First-principles data

Calculations on GaLuO3 [Imma] with SevenNet-0+D3(BJ) (machine-learned potential) yield a mean atomic volume of 10.9 A^3/atom.
Calculations on GaGeMn [P4/nmm] (under biaxial strain of +1.2% in the (001) plane) with WC yield a mean atomic volume of 14.9 A^3/atom.
Calculations on ordered Nb0.75Ta0.25Ti [P4/mmm] with DFT-PBEsol yield a mean atomic volume of 16.8 A^3/atom.
Calculations on AsIn4NP2 [Pm] (under biaxial strain of -2% in the (100) plane) with GFN1-xTB (tight binding) yield a mean atomic volume of 23.7 A^3/atom.
With BEEF-vdW, we obtain for CuMoTa6W4 [Imm2] a mean atomic volume of 16.9 A^3/atom.
With optPBE-vdW, we obtain for InSnTe [R-3m] a mean atomic volume of 38.2 A^3/atom.
With GFN1-xTB (tight binding), we obtain for Co3Si5W [I-4m2] a mean atomic volume of 14.4 A^3/atom.
With r²SCAN+D3(BJ), we obtain for Se2W [P-6m2] (at p = 2 GPa) a mean atomic volume of 21.4 A^3/atom. Experiment gives Se2W (P63/mmc) at ambient pressure a volume of 20.26 Å³/atom (diffraction).
With r²SCAN+D3(BJ), we obtain for Mo3SSe5 [Cm] (under biaxial strain of +0.75% in the (001) plane) a mean atomic volume of 20.3 A^3/atom.
Calculations on Si2WZr2 [P4/mbm] with vdW-DF3-opt1 yield a mean atomic volume of 16.8 A^3/atom.
Calculations on PSeU [P4/nmm] with DFT-PBEsol yield a mean atomic volume of 19.7 A^3/atom. Measurements on PSeU (P4/nmm) find a volume of 21.30 Å³/atom (diffraction).
With DFT-PBEsol, we obtain for MgSeTe3Zn3 [Amm2] a mean atomic volume of 27.8 A^3/atom.
With DFT-HSE06, we obtain for KAlSeTe [P2221] a mean atomic volume of 32.8 A^3/atom.
Calculations on S4SnTe [P-1] with rev-vdW-DF2 yield a mean atomic volume of 24.0 A^3/atom.
With PET-OMat-S (machine-learned potential), we obtain for NbV2W9 [Immm] a mean atomic volume of 15.9 A^3/atom.
Calculations on Co2NiPt [Pmmm] with PET-OMat-S (machine-learned potential) yield a mean atomic volume of 12.2 A^3/atom.
Calculations on AuF2Li [R-3m] with DFT-r2SCAN yield a mean atomic volume of 11.9 A^3/atom.
Calculations on Ca3HfO7Zr [I4mm] with DFT-PBEsol yield a mean atomic volume of 13.8 A^3/atom.
With DFT-PBEsol, we obtain for CeLi2Au3 [P4/mmm] a mean atomic volume of 17.1 A^3/atom.
With DFT-r2SCAN, we obtain for Br6CaGe [Fm-3m] a mean atomic volume of 38.6 A^3/atom.
Calculations on ordered Ge0.5Sn0.5O2 [C2] (at p = 5 GPa) with PET-MAD-S 1.6 (machine-learned potential) yield a mean atomic volume of 13.8 A^3/atom.
With DFT-PBEsol, we obtain for Nb5TiC3N3 [P3m1] a mean atomic volume of 10.8 A^3/atom.
With DFT-PBEsol, we obtain for Ni7Rh [Fm-3m] a mean atomic volume of 10.9 A^3/atom.
Calculations on BaGe2 [P6/mmm] with DFT (LDA) yield a mean atomic volume of 26.6 A^3/atom. In experiments on BaGe2 (I41/amd), the volume is 27.76 Å³/atom (diffraction).
With SevenNet-l3i5 (machine-learned potential), we obtain for GeMnO8Sb2 [Cmmm] (remark: not the ground state) a mean atomic volume of 11.6 A^3/atom.
Calculations on Ga5InP2Sb4 [P3m1] with PET-MAD-S 1.6+D3(BJ) (machine-learned potential) yield a mean atomic volume of 26.4 A^3/atom.
Calculations on CrFe3Li4O8 [P2/m] (under biaxial strain of -2.4% in the (001) plane) with CHGNet 0.3.0 (machine-learned potential) yield a mean atomic volume of 9.1 A^3/atom.
With DFT-r2SCAN, we obtain for Hg3Al2Se6 [R3] a mean atomic volume of 27.9 A^3/atom.
Calculations on LaPd4Al2 [I4/mmm] with BEEF-vdW yield a mean atomic volume of 18.0 A^3/atom.
With PET-MAD-S 1.6 (machine-learned potential), we obtain for AgPo2Y [P4/mmm] a mean atomic volume of 31.3 A^3/atom.
With DFT-r2SCAN, we obtain for AgAlInSc [Pmmm] a mean atomic volume of 19.4 A^3/atom.
Calculations on O5TaW [C2/c] with DFT-PBEsol yield a mean atomic volume of 16.0 A^3/atom.